MgCd$_2$Se$_3$ (P-3m1, No. 164) by DFT-r2SCAN -> softest optical mode frequency at q = 0 (negative if unstable) 51.91 cm^-1, κ$_l$,avg (300 K) 1.470 W/m-K, in-plane (⊥ c) lattice thermal conductivity at room temperature 1.472 W/m-K, c-axis component of the lattice thermal conductivity tensor at room temperature 1.466 W/m-K, lattice thermal conductivity (κ$_{xx}$ + κ$_{yy}$ + κ$_{zz}$)/3 at room temperature with one isotope per element 1.476 W/m-K
BeTe (F-43m, No. 216), uniaxially strained by +1.5% along [001] by DFT-HSE06 -> calculated minimum direct band gap 4.457 eV; vs measured: unstrained BeTe (F-43m): smallest direct gap = 4.1 eV (298 K)
CaAu$_2$Ag$_2$ (I4/mmm, No. 139) by PET-OMat-S (machine-learned potential) -> C$_{11}$ 68.11 GPa, C$_{12}$ 69.38 GPa, C$_{13}$ 65.11 GPa, C$_{33}$ 117.1 GPa, C$_{44}$ 20.06 GPa
hexagonal close-packed Ti, [0001], [11-20] shear strain component = +1.8% by DFT-HSE06 -> calculated energy band gap 0.00 eV; vs measured: unstrained Ti (P63/mmc): band gap = 0 eV (a metal, no gap)
AlScIn2N4 (P2/m) by mBEEF -> formation energy from the elements -0.64 eV/atom
S (Cmme, No. 67), 2 GPa by rVV10 (remark: without LO-TO splitting) -> ω$_{max}$(Γ) 706 cm^-1; vs measured: S (Fddd) at ambient pressure: highest zone-centre phonon = 476.8 cm⁻¹ (vibrational spectroscopy below 20 K)
Hf$_2$SnSe$_4$Te$_2$ (P3m1, No. 156) by r2SCAN+rVV10 (remark: without LO-TO splitting) -> ω$_{max}$(Γ) 230 cm^-1
ordered InSe$_{0.25}$S$_{0.75}$ (Cm, No. 8) by DFT (LDA) -> calculated energy band gap 0.50 eV